| Compound | Symmetry | Method | B0 [GPa] | measured |
|---|---|---|---|---|
| Cd2Te3O9 | P21/c | r2SCAN+rVV10 | 91 | - |
| VKO3 | Pbcm, #57 | r2SCAN+rVV10 | 37 | bulk modulus 84.7 GPa (single crystal, linear P-V fit, diamond-anvil single-crystal XRD) |
| cubic Laves phase BiAu2 | - | r2SCAN+rVV10 | 119 | - |
| K2(NO2)(NO3) | P1 | r2SCAN+rVV10 | 17 | - |
| InZr36Ge17N18 | P-6m2, #187 | DFT-r2SCAN | 165 | - |
| Au4Ca3 | R-3, #148 | DFT-r2SCAN | 58 | - |
| TaTi2Si2 | P4/mbm, #127 | DFT-r2SCAN | 175 | - |
| AgSbTe | Pnma, #62 | r2SCAN+rVV10 | 41 | - |
| Fe3CoAl | R-3m | DFT-r2SCAN | 159 | - |
| TiCu7Sr16O28 | P1, #1 | r2SCAN+U | 104 | - |
| Al2K3As3 | P2_1/m, #11 | r2SCAN+rVV10 | 23 | - |
| Zr7SnMo8O32 | I-4 | r2SCAN+U | 221 | - |
| RhGdTe | Pnma, #62 | DFT-r2SCAN | 80 | - |
| Al3Ag2La | P6/mmm, #191 | DFT-r2SCAN | 90 | - |
| MoNb3 | Fm-3m, #225 | DFT-r2SCAN | 197 | Nb0.75Mo0.25 (alloy, Im-3m): bulk modulus 188.8 GPa (298 K, ultrasonic pulse superposition) |
| Na3MoCl6 | P-31c | r2SCAN+U+rVV10 | 24 | - |
| Sc3MoN4 | I-43m | r2SCAN+rVV10 | 242 | - |
| cubic antiperovskite Mg3AsN | - | r2SCAN+rVV10 | 97 | - |
| Ca3FeAlZr2SiO12 | I-42d | r2SCAN+U | 133 | - |
| In2Ti4C | Pnnm, #58 | DFT-r2SCAN | 112 | - |
| Gd3Ni6Ga2 | Im-3m | DFT-r2SCAN | 108 | - |
| PdSe | P6_3/mmc, #194 | r2SCAN+rVV10 | 127 | - |
| BaZr(BO3)2 | R-3 | DFT-r2SCAN | 97 | - |
| ZrNiCd | Cmcm | DFT-r2SCAN | 102 | - |